compound  symmetry  measured  theory  remark  average volume per atom [Å³/atom]
SnMg$_{4}$Te$_{5}$  Imm2, orthorhombic  -  r²SCAN  -  36
NiPtHf$_{2}$Si$_{2}$  R3m, rhombohedral  -  PBEsol  -  17
ScZr$_{3}$Mg$_{3}$  Cmcm, orthorhombic  -  r²SCAN  -  23
Ga$_{3}$N$_{2}$P  C2, monoclinic  -  HSE06  -  14
Au$_{3}$AgPd$_{20}$  I4/mmm, tetragonal  -  PBEsol  -  15
CoMnS3  P21/m  -  r²SCAN  doubtful  16
Ga$_{5}$AlP$_{2}$As$_{4}$  C2/m, monoclinic  -  HSE06  -  18
Al$_{3}$ZnY$_{4}$  P4/mmm, tetragonal  -  PET-OMAD-S (machine-learned potential)  -  22
Ca1 O6 Pb1 Sr1 Zr1  R3  -  vdW-DF2  -  15
AlCu$_{6}$La$_{2}$  P$\bar{3}$m1, trigonal  -  PBEsol  -  17
ordered NaCl$_{0.8}$Br$_{0.2}$  C2/m, monoclinic  -  MACE-MPA-0 (machine-learned potential)  -  24
ordered MgZr$_{0.5}$Ti$_{0.5}$O$_{3}$  R3, rhombohedral  -  AM05  -  11
AlCuNiNb  F$\bar{4}$3m, cubic  -  r²SCAN  -  14
AgNCO  P2$_{1}$/m, monoclinic  volume = 14.89 Å³/atom (diffraction)  rev-vdW-DF2  doubtful  15
TiBaPN  P4/nmm, tetragonal  -  PBEsol  -  19
CuIrTi$_{4}$  P4/mmm, tetragonal  -  PBEsol  -  15
HfNbCSn  P-3m1  -  PBEsol  -  16
ordered Hf$_{0.5}$Ti$_{1.5}$CN  C2/m, monoclinic  -  PBEsol  -  10
SiTeS  C2, monoclinic  -  LDA  -  28
IrSbTe  P2$_{1}$3, cubic  -  PBEsol  -  22
RuIr$_{4}$Cr  Amm2, orthorhombic  -  r²SCAN  -  14
RhNi2Zn3  P4/mmm  -  MACE-MPA-0 (machine-learned potential)  -  13
Ga$_{2}$W$_{3}$Nb$_{3}$  R32, rhombohedral  -  PBEsol  -  16
SrRuSn3  I4mm  -  r²SCAN  -  26